Calculated properties

## LaBeN2 [I-42d]
r2SCAN results
atomic volume: 12.1 Å^3/atom

## Rb2CaSiO4 [Pmn21]
PBEsol results
atomic volume: 17.2 Å^3/atom

## Ca2SnAsBr5 [P3m1]
r²SCAN+rVV10 results
atomic volume: 32.0 Å^3/atom

## Li2BiSb [Fm-3m]
r2SCAN results
atomic volume: 22.3 Å^3/atom

## AgReO4 [Cmcm]
r2SCAN results
atomic volume: 16.9 Å^3/atom
measured: AgReO4 (I41/a): volume = 14.18 Å³/atom (297 K, diffraction)

## Li2Pd [P6/mmm]
r2SCAN results
atomic volume: 13.8 Å^3/atom
measured: volume = 14.02 Å³/atom (diffraction)

## CaPdCd2 [Cmcm]
r2SCAN results
atomic volume: 22.2 Å^3/atom

## ScTiTaO6 [Cmmm]
r2SCAN results
atomic volume: 11.3 Å^3/atom

## KNa2NiSn3 [Cmcm]
r²SCAN+rVV10 results
atomic volume: 28.8 Å^3/atom

## Tl3Ag2Te6 [I4/mmm]
r²SCAN+rVV10 results
atomic volume: 31.3 Å^3/atom

## PdGeS3 [Pmma]
r²SCAN+rVV10 results
atomic volume: 21.3 Å^3/atom

## TiSb2O6 [R3]
r²SCAN+rVV10 results
atomic volume: 13.4 Å^3/atom

## Li2BaZn2 [R-3m]
r2SCAN results
atomic volume: 25.0 Å^3/atom

## YZnAl [P-62m]
PBEsol results
atomic volume: 19.9 Å^3/atom

## SrMnGe [P4/nmm]
r²SCAN+rVV10 results
atomic volume: 23.7 Å^3/atom
measured: volume = 24.26 Å³/atom (diffraction)

## CsSrBiCl6 [P312]
r²SCAN+rVV10 results
atomic volume: 37.5 Å^3/atom

## KPdAgAs2 [Cmcm]
r²SCAN+rVV10 results
atomic volume: 22.0 Å^3/atom

## BiZr3F15 [R3m]
r2SCAN results
atomic volume: 14.1 Å^3/atom

## NaBeSnF7 [P21/c]
r²SCAN+rVV10 results
atomic volume: 13.5 Å^3/atom

## Nb7Bi [Im-3m]
r2SCAN results
atomic volume: 18.7 Å^3/atom

## beta-brass (CuZn) [Pm-3m]
r2SCAN results
atomic volume: 12.4 Å^3/atom
measured: volume = 12.77 Å³/atom (diffraction)

## Mg2TiSiO6 [R3]
r2SCAN results
atomic volume: 9.5 Å^3/atom

## ZrNiPd2 [P4/mmm]
PBEsol results
atomic volume: 14.7 Å^3/atom

## LaNiHg2 [Cmcm]
r2SCAN results
atomic volume: 21.5 Å^3/atom

## AgAu3O6 [I41/a]
r²SCAN+rVV10 results
atomic volume: 13.0 Å^3/atom

## KCu10Se2 [P4/mmm]
r2SCAN results
atomic volume: 15.1 Å^3/atom

## LiLuTl2 [P4/mmm]
r2SCAN results
atomic volume: 23.4 Å^3/atom

## La3Cu4P4O2 [I4/mmm]
r²SCAN+rVV10 results
atomic volume: 16.7 Å^3/atom

## Li5NiCuSi2 [P3m1]
r2SCAN results
atomic volume: 13.0 Å^3/atom

## W(PO4)N [Cmc21]
r2SCAN results
atomic volume: 14.4 Å^3/atom

## Al(H2PO2)3 [R-3]
r2SCAN results
atomic volume: 10.8 Å^3/atom

## SnGeSe2 [Pmc21]
r²SCAN+rVV10 results
atomic volume: 25.3 Å^3/atom